At the PET-OMAD-S+D3(BJ) (machine-learned potential) level, InAl2GaPAs3 [Pm, No. 6] ((001) biaxial strain, ε = +0.5%) shows a volume of 23 Å3/atom.

At the DFT-PBE level, BiMn2SbO6 [R3, No. 146] shows a volume of 13 Å3/atom.

At the DFT-PBE level, HfZr3Se8 [P-42m, No. 111] shows a volume of 24 Å3/atom.

At the DFT-PBEsol level, V2InC [P63/mmc] (+1.5% biaxial strain in the (0001) plane) shows a volume of 13 Å3/atom.

When MoSi2 (I4/mmm) is measured, the volume is 13.42 Å³/atom (diffraction). According to DFT (LDA), beta-MoSi2 [P6222] has a volume of 13 Å3/atom.

According to DFT (LDA), Ga2PAs [P3m1, No. 156] ((0001) biaxial strain, ε = +1.5%) has a volume of 21 Å3/atom.

At the DFT-PBEsol level, Au3P [P-3m1, No. 164] shows a volume of 18 Å3/atom.

At the DFT-PBE level, HfZrCo6B [P4mm] (-3.6% biaxial strain in the (100) plane) shows a volume of 12 Å3/atom.

In experiments on unstrained B (R-3m), the volume is 7.32 Å³/atom (diffraction). At the PET-MAD-S 1.6 (machine-learned potential) level, alpha-rhombohedral B ((10-10) biaxial strain, ε = -0.8%) shows a volume of 7 Å3/atom.

According to PET-OMat-S (machine-learned potential), Li2TaNbO6 [Amm2, No. 38] ((100) biaxial strain, ε = -0.75%) has a volume of 14 Å3/atom.

At the MACE-MPA-0 (machine-learned potential) level, Ga5Al3P4As4 [R3m] shows a volume of 22 Å3/atom.

Experiment gives Bi (R-3m) a volume of 35.38 Å³/atom (diffraction). At the PBE+SOC level, simple cubic Bi [Pm-3m, No. 221] shows a volume of 36 Å3/atom.

According to MACE-MPA-0 (machine-learned potential), NbWCo4 [F-43m, No. 216] (+1.5% uniaxial strain parallel to [001]) has a volume of 12 Å3/atom.

According to DFT-PBEsol, AgCuAuSn [F-43m] has a volume of 17 Å3/atom.

At the DFT-PBE level, CoNi7Al8 [Pmmm, No. 47] ((001) biaxial strain, ε = +1%) shows a volume of 12 Å3/atom.

In experiments on In (I4/mmm), the volume is 25.49 Å³/atom (diffraction). At the SevenNet-l3i5 (machine-learned potential) level, In [C2/m] (remark: doubtful: it relaxed to a cell whose proportions differ from the given one's by over 8%) shows a volume of 28 Å3/atom.

According to PET-OMat-S (machine-learned potential), In3GaN4 [Pm, No. 6] has a volume of 15 Å3/atom.

According to PBE+D3(BJ), Mo2S3Se [Pmn21, No. 31] has a volume of 18 Å3/atom.

At the DFT-PBEsol level, PbSb [P4/mmm, No. 123] shows a volume of 31 Å3/atom.

Measurements on GeS (Pnma) find a volume of 20.54 Å³/atom (diffraction). According to DFT (LDA), alpha-GeS has a volume of 19 Å3/atom.

According to DFT-PBEsol, CaTaNb2O6 [Amm2, No. 38] ((100) biaxial strain, ε = -1.5%) has a volume of 12 Å3/atom.

According to DFT-r2SCAN, ZrTa2C3 [Immm, No. 71] has a volume of 12 Å3/atom.

At the SevenNet-l3i5 (machine-learned potential) level, SrCaRu2O6 [Imm2] shows a volume of 12 Å3/atom.

At the DFT (LDA) level, ZnSnO2 [P4/nmm] shows a volume of 14 Å3/atom.

When unstrained SiC (27-layer polytype, R3m) is measured, the volume is 10.34 Å³/atom (diffraction). According to DFT-PBEsol, 4H-SiC [P63mc, No. 186] ((0001) biaxial strain, ε = -3.6%) has a volume of 10 Å3/atom.

Experimentally, PbGeO3 (R-3) has a volume of 17.08 Å³/atom (293 K, diffraction). According to SevenNet-l3i5 (machine-learned potential), PbGeO3 [Cm, No. 8] has a volume of 16 Å3/atom.

According to DFT-PBEsol, RuMo2Si6 [P-3m1, No. 164] has a volume of 15 Å3/atom.

At the DFT-PBEsol level, Y2PdInGe4 [P4/mmm, No. 123] shows a volume of 19 Å3/atom.

When KBr (Fm-3m) is measured, the volume is 35.94 Å³/atom (diffraction). According to DFT (LDA), rock-salt KBr [Fm-3m, No. 225] has a volume of 32 Å3/atom.

In experiments on BaMoP2O8 (C2/m), the volume is 14.06 Å³/atom (diffraction). According to DFT-PBEsol, yavapaiite-type BaMoP2O8 has a volume of 14 Å3/atom.

At the DFT-r2SCAN level, CdHgTe2 [P3m1, No. 156] shows a volume of 35 Å3/atom.

According to PET-OMat-S (machine-learned potential), LaAl2N3 [P-3m1, No. 164] has a volume of 11 Å3/atom.